First-principles data

| crystal | space group | case | theory | remark | result | experiment |
|---|---|---|---|---|---|---|
| MnFe$_2$Sn | P4/mmm | using the MnFe$_2$Al cell parameters | DFT-PBEsol | - | electronic density of states near the Fermi level (within about 0.4 eV) 0.967 states/eV per atom; spin polarization P close to the Fermi level 25.33 %; maximum local spin moment 2.552 Bohr magnetons | - |
| Ta3SbN4O4 | Cm | - | CHGNet 0.3.0 (machine-learned potential) | - | lowest ω$_{opt}$(Γ) (< 0 if imaginary) 58.03 cm⁻¹ | - |
| GaIn$_2$BN$_4$ | Pm | - | GFN1-xTB (tight binding) | - | mean atomic volume 13 Å^3/atom | - |
| Ba$_2$H$_3$NO$_6$ | P$\bar{6}$2m | - | DFT-PBEsol | - | formation enthalpy -1.7 eV atom⁻¹ | - |
| WO3 | P-421m | - | DFT-PBE | - | calculated minimum vertical band gap 1.195 eV | WO3 (P21/c): smallest direct gap 3.5 eV (direct optical gap, photoelectrochemical) |
| SmSbTe | P4/nmm | +3% biaxial strain in the (110) plane | DFT-PBE | - | a 4.436 angstrom; length of lattice vector c 9.720 angstrom; calculated density 6.945 g/cm3; average nearest-neighbor distance 3.136 angstrom; minimum first-shell distance around Sm 3.167 angstrom; first-shell Sm bond distance (max.) 3.562 angstrom | - |
| Cs$_3$Ca$_2$Cl$_7$ | I4/mmm | - | DFT-PBEsol | - | effective mass of electrons 0.42 m_0 | - |
| CeRhIn$_5$ | P4/mmm | - | DFT-PBE | - | spin polarization P close to the Fermi level 48.40 %; maximum local spin moment 0.695 Bohr magnetons | ordered moment 0.8 μB (for Ce, incommensurate helix, moments in a-b plane) |
| Si4GeSn3 | Cm | - | WC | doubtful: it includes the strain energy of another functional's geometry | formation enthalpy 0.1 eV atom⁻¹ | - |
| TiMoN2 | P3m1 | -1.5% biaxial strain in the (10-10) plane | DFT-PBEsol | - | mean atomic volume 9 Å^3/atom | - |
| BaMnSb$_2$ | I4/mmm | - | MACE-MPA-0 (machine-learned potential) | - | mean atomic volume 31 Å^3/atom | volume 31.22 Å³/atom (diffraction) |
| YInAlN$_3$ | P2$_1$ | shear strain of +3.6% between the [100] and [010] directions | DFT-PBEsol | - | calculated band gap E$_g$ 2.0 eV | - |
| Ga2Se2Te | R3m | - | optB88-vdW | without LO-TO splitting | highest-frequency Γ mode without LO–TO splitting 224 cm⁻¹ | - |
| CaMg$_2$Cl$_6$ | - | freestanding sheet | PW91 | - | calculated band gap E$_g$ 5.6 eV | - |
| CuGaW$_2$O$_8$ | P2 | - | DFT-PBEsol | - | lowest ω$_{opt}$(Γ) (< 0 if imaginary) 99.09 cm⁻¹ | - |
| Pt$_2$NiAg$_2$Cu$_7$ | Pmm2 | (001)-plane biaxial strain: +2% | DFT (r2SCAN) | - | electronic density of states near the Fermi level (within about 0.4 eV) 0.419 states/eV per atom | - |
| Ta$_2$NbN$_3$ | P$\bar{6}$m2 | uniaxial strain ε = +1.6% along [1$\bar{1}$00] | DFT-PBE | - | calculated band gap E$_g$ 0.0 eV | - |
| Au$_2$PdIn$_3$Sn$_6$ | Cm | (100)-plane biaxial strain: +1.5% | PET-OMAD-S (machine-learned potential) | - | E$_{strain}$ 1.966 meV/atom; mean in-plane normal stress in the tension-positive convention 0.863 GPa | - |
| YGa$_3$N$_4$ | Cmmm | - | MACE-MPA-0 (machine-learned potential) | - | lowest ω$_{opt}$(Γ) (< 0 if imaginary) -163.0 cm⁻¹ | - |
| MgSiP2 | P3m1 | on the lattice of MgSiAs2 | hybrid DFT (HSE06) | - | calculated band gap E$_g$ 0.0 eV | unstrained MgSiP2 (chalcopyrite, I-42d): band gap 2.03 eV (298 K, pseudodirect, E perpendicular to c, photoconductivity) |
| PtCo | C2/m | - | DFT-PBE | - | total magnetic moment per atom 1.1 μB/atom | PtCo (tetragonal, P4/mmm): saturation moment per atom 1.18 μB |
| Sr$_3$CoNiO$_6$ | R$\bar{3}$c | - | PBE+U | - | a 9.600 angstrom; length of lattice vector c 10.84 angstrom | - |
| AgSbTi$_2$O$_6$ | R3 | (0001)-plane biaxial strain: -0.75% | DFT-PBE | - | effective mass of electrons 1.28 m_0 | - |
| thallium indium disulfide-III | - | - | SevenNet-0 (machine-learned potential) | - | mean atomic volume 25 Å^3/atom | volume 23.63 Å³/atom (diffraction) |